Computed values

Formula & Symmetry & Theory & Result & measured \\
\hline
C$_{14}$H$_{8}$N$_{2}$ & C2/c & r2SCAN+rVV10 & energy above hull 256 meV/atom; cohesive energy 5.57 eV/atom; density 1.42 g/cm³ & - \\
β-Ga$_{2}$Se$_{3}$ & Cc & r2SCAN shifted to the HSE06 gap & refractive index at 589 nm (perpendicular to the bc plane) 2.84; refractive index at 589 nm (along b) 2.86; refractive index at 589 nm (along c) 2.99 & Ga2Se3 (F-43m): refractive index = 2.7 (Wemple-DiDomenico fit to the index from reflectance below the gap) \\
Sm$_{3}$Ir & Pnma & r²SCAN & resistivity times mean free path along worst axis 31.1 ×10⁻¹⁶ Ω m²; spin polarisation of current 4 % & - \\
Ti$_{4}$Nb$_{4}$Al & Fmmm & r²SCAN & electrons per atom (filled shells, Ti 3d) 2.8; band centre from the Fermi level (filled shells, Ti 3d) -1.29 eV; electrons per atom (filled shells, Nb 4d) 4.4; band centre from the Fermi level (filled shells, Nb 4d) -1.67 eV; electrons per atom (filled shells, Al 3p) 2.6; band centre from the Fermi level (filled shells, Al 3p) -2.44 eV & - \\
MgPt$_{6}$Al & P4/mmm & r²SCAN & field gradient Vzz (Mg) 0.17 ×10²¹ V/m²; field gradient's asymmetry (Mg) 0.00; quadrupole coupling size (Mg) 0.832 MHz; highest NQR line (Mg) 0.250 MHz; field gradient Vzz (Al) -0.22 ×10²¹ V/m²; field gradient's asymmetry (Al) 0.00 & - \\
GaI & I4/mmm & r2SCAN+rVV10 & electron mass (in the ab plane) 1.6 m_e; electron mass (along c) 0.12 m_e & - \\
Rb3Li2F5 & I4/mmm & HSE06 & calculated least direct gap 8.33 eV; calculated band gap with spin-orbit coupling 8.22 eV & - \\
Co$_{2}$PtTe$_{6}$ & P$\bar{3}$1m & r2SCAN+rVV10 & plasma frequency 4.34 eV; rms Fermi velocity 6.50 ×10⁵ m/s; resistivity times mean free path 18.3 ×10⁻¹⁶ Ω m²; lowest plasma frequency 3.39 eV; highest plasma frequency 4.74 eV; resistivity times mean free path along best axis 15.4 ×10⁻¹⁶ Ω m² & - \\
K$_{3}$Mn$_{2}$O$_{8}$ & R$\bar{3}$m & r2SCAN+U & field gradient Vzz (Mn) 5.35 ×10²¹ V/m²; field gradient's asymmetry (Mn) 0.11; quadrupole coupling size (Mn) 42.7 MHz; highest NQR line (Mn) 12.8 MHz & - \\
Na$_{3}$CeNp$_{2}$S$_{6}$ & C2/m & r²SCAN & nearest neighbours (Np–S) 2.82 Å; nearest neighbours (Ce–S) 2.86 Å; nearest neighbours (Na–S) 2.94 Å & - \\
NBrCl & P$\bar{1}$ & r2SCAN+rVV10 & distance to the next valence band 0.77 eV & - \\
Li$_{2}$PtF$_{6}$ & P4$_{2}$/mnm & r2SCAN shifted to the HSE06 gap & refractive index at 589 nm (across c) 1.63; refractive index at 589 nm (along c) 1.70 & refractive index = 1.61 (single crystal, middle principal value), refractive index = 1.566 (single crystal, least principal value) \\